Crystal; Symmetry; System; Method; Result; lab value
Cu6IrRh; No. 187; -; PBEsol; "lattice constant a 5.166 Å; lattice constant c 4.181 Å; density 11.62 g/cm³; mean distance to the nearest neighbour 2.559 Å; shortest distance from Cu to its first shell of neighbours 2.548 Å; longest distance from Cu to its first shell of neighbours 2.618 Å"; -
In4AlP2Sb3; R3m; +0.75% biaxial strain in the (0001) plane; PBEsol; "lattice constant a 4.401 Å; lattice constant c 53.66 Å; density 5.057 g/cm³; mean distance to the nearest neighbour 2.653 Å; shortest distance from In to its first shell of neighbours 2.536 Å; longest distance from In to its first shell of neighbours 2.801 Å"; -
SiC; R-3m; +0.8% uniaxial strain along [11-20]; PBE; "lattice constant a 3.100 Å; lattice constant c 16.02 Å; density 2.983 g/cm³; mean distance to the nearest neighbour 1.762 Å; shortest distance from C to its first shell of neighbours 1.615 Å; longest distance from C to its first shell of neighbours 1.615 Å"; unstrained SiC (phase not stated): density = 3.21 g/cm³ (platelets)
Al2InN3; No. 36; -; r2SCAN; "lattice constant a 3.229 Å; lattice constant b 17.18 Å; lattice constant c 5.152 Å; density 4.900 g/cm³; mean distance to the nearest neighbour 1.928 Å; shortest distance from In to its first shell of neighbours 2.118 Å"; -
Co2IrRh; No. 10; -; PBEsol; "lattice constant a 2.592 Å; lattice constant b 4.249 Å; lattice constant c 4.626 Å; density 13.47 g/cm³; mean distance to the nearest neighbour 2.453 Å; β of the conventional cell 91.84 °"; -
δ-molybdenum mononitride; No. 186; +1.5% (0001) biaxial strain; PBE; "lattice constant a 5.833 Å; lattice constant c 5.605 Å; density 8.845 g/cm³; mean distance to the nearest neighbour 2.153 Å; shortest distance from N to its first shell of neighbours 2.140 Å; longest distance from N to its first shell of neighbours 2.235 Å"; "unstrained MoN (hexagonal): density = 9.18 g/cm³ (theoretical density); unstrained MoN (hexagonal, N superlattice, P63mc): a = 5.725, c = 5.608 Å"
Ba3HfO9Ti2; No. 99; -; PBE; "lattice constant a 4.096 Å; lattice constant c 12.33 Å; density 6.665 g/cm³; mean distance to the nearest neighbour 2.165 Å; shortest distance from O to its first shell of neighbours 1.875 Å; longest distance from O to its first shell of neighbours 2.107 Å"; -
Ge2PdRu; No. 31; -0.75% (100) biaxial strain; r2SCAN; "lattice constant a 3.261 Å; lattice constant b 5.710 Å; lattice constant c 6.527 Å; density 9.641 g/cm³; mean distance to the nearest neighbour 2.468 Å; shortest distance from Pd to its first shell of neighbours 2.448 Å"; -
Al4PSb2As; Pmm2; at 2 GPa; PBEsol; "lattice constant a 4.108 Å; lattice constant b 8.223 Å; lattice constant c 5.812 Å; density 3.868 g/cm³; mean distance to the nearest neighbour 2.464 Å; shortest distance from Al to its first shell of neighbours 2.391 Å"; -
CdHgSSe; No. 160; -; PBEsol; "lattice constant a 4.237 Å; lattice constant c 20.72 Å; density 6.556 g/cm³; mean distance to the nearest neighbour 2.561 Å; shortest distance from Se to its first shell of neighbours 2.618 Å; longest distance from Se to its first shell of neighbours 2.659 Å"; -
SnGe2O6; C2; +2.4% biaxial strain in the (001) plane; r2SCAN; "lattice constant a 9.367 Å; lattice constant b 5.058 Å; lattice constant c 5.791 Å; density 4.358 g/cm³; mean distance to the nearest neighbour 1.769 Å; shortest distance from O to its first shell of neighbours 1.738 Å"; -
CuHfNaSe3; No. 62; -; PBEsol; "lattice constant a 13.46 Å; lattice constant b 3.795 Å; lattice constant c 10.15 Å; density 6.430 g/cm³; mean distance to the nearest neighbour 2.593 Å; shortest distance from Se to its first shell of neighbours 2.420 Å"; a = 13.46, b = 3.828, c = 10.247 Å (diffraction, on the paper's own axes)
SnGe; I-4m2; +2% uniaxial strain along [110]; PBEsol; "lattice constant a 5.503 Å; lattice constant c 3.012 Å; density 6.970 g/cm³; mean distance to the nearest neighbour 2.853 Å; shortest distance from Ge to its first shell of neighbours 2.853 Å; longest distance from Ge to its first shell of neighbours 3.012 Å"; -
spinel MgSe4Y2; -; -; PBE; "lattice constant a 11.67 Å; density 4.327 g/cm³; mean distance to the nearest neighbour 2.691 Å"; a = 11.57 Å (spinel)
AgClO4Pb4; -; two-dimensional crystal; PBE; "lattice constant a 8.321 Å; mean distance to the nearest neighbour 2.308 Å; height between the outermost atoms 5.907 Å; shortest distance from Cl to its first shell of neighbours 2.479 Å; longest distance from Cl to its first shell of neighbours 2.479 Å"; -
HfMnNi2In; P42/mnm; -; PBE; "lattice constant a 7.041 Å; lattice constant c 6.331 Å"; -